When the (1-10) surface of SrVF6 [P-1] (ending in F over F and F, from the bulk band edges) is calculated with r2SCAN+U, the ionization potential is 7.48 eV.
When CuSCN (3-layer polytype, R3m) is measured, the ionisation energy is 5.72 eV (film, nanostructure, synchrotron photoemission). We ran HSE06 hybrid DFT on a (11-20)-oriented rhombohedral β-CuSCN surface (terminated by CuSCN over CuSCN, from the bulk band edges) and found that its ionization potential is 5.53 eV.
When a (10-2)-oriented monoclinic Bi3AsS6 surface [P2_1/m] (terminated by S over S and BiAsS2, from the bulk band edges) is calculated with HSE06 hybrid DFT, the ionization potential is 5.97 eV.
When the (102) surface of MgZn2BeO4 [I-42m] (ending in O over MgZn2BeO2, from the bulk band edges) is calculated with HSE06 hybrid DFT, the ionization potential is 6.94 eV.
We ran r2SCAN+U on a (0001)-oriented rhombohedral Ca4MnF10 surface [R-3m] (terminated by F over Ca, F, F, Ca, F and F, from the bulk band edges) and found that its ionization potential is 6.47 eV.
When the (001) surface of CsAl(NH2)4 [P4/n] (ending in 4 H over Cs, from the bulk band edges) is calculated with r2SCAN+rVV10, the ionization potential is 4.32 eV.
We ran r2SCAN meta-GGA on a (100)-oriented orthorhombic KY(SeO3)2 surface [Pnma] (terminated by Se over O, 2 O and Y, from the bulk band edges) and found that its ionization potential is 6.39 eV.
When the (100) surface of BaAl4S7 [Pmn21] (ending in half a plane of BaS over AlS2, from the bulk band edges) is calculated with r2SCAN meta-GGA, the ionization potential is 5.74 eV.
We ran r2SCAN meta-GGA on a (31-1)-oriented monoclinic ThTi2O6 surface [C2/c] (terminated by 2 O over O, from the bulk band edges) and found that its ionization potential is 7.11 eV.
When a (010)-oriented monoclinic Cu6Zn3Sn3Se4S8 surface [Cm] (terminated by Cu4S4 (out of Cu6S6) over Zn3Sn3Se4S2, from the bulk band edges) is calculated with HSE06 hybrid DFT, the ionization potential is 5.81 eV.
We ran r2SCAN meta-GGA on a (001)-oriented orthorhombic Ag(AsF6)F surface [Pnma] (terminated by 2 F over F, As (out of AsF2), F, 2 F (out of AsF2) and F, from the bulk band edges) (remark: The electron affinity lies outside the usual range, so it may be wrong) and found that its ionization potential is 10.67 eV.
When the (001) surface of CoSn2O5 [Cmcm] (ending in CoO over O, from the bulk band edges) is calculated with r2SCAN+U, the ionization potential is 5.41 eV.
When the (01-1) surface of C22H18CuLu2N2O18 [P-1] (ending in H (out of CH) over 3 H (out of CH4), C, CH (out of CH4), C (out of CH) and H, from the bulk band edges) is calculated with r2SCAN+rVV10, the ionization potential is 5.19 eV.
When the (001) surface of CrSnO4 [P21/c] (ending in O over O and CrSn, from the bulk band edges) is calculated with r2SCAN meta-GGA, the ionization potential is 6.02 eV.
When a (111)-oriented monoclinic BaCaCrF7 surface [P2/c] (terminated by F (out of 3 F) over 4 F, 2 F (out of 3 F) and CrF, from the bulk band edges) is calculated with r2SCAN+U, the ionization potential is 7.40 eV.
We ran r2SCAN meta-GGA on a (110)-oriented orthorhombic CuGaTeS surface [I2_12_12_1] (terminated by CuGaTe2 over CuGaS2, from the bulk band edges) and found that its ionization potential is 4.98 eV.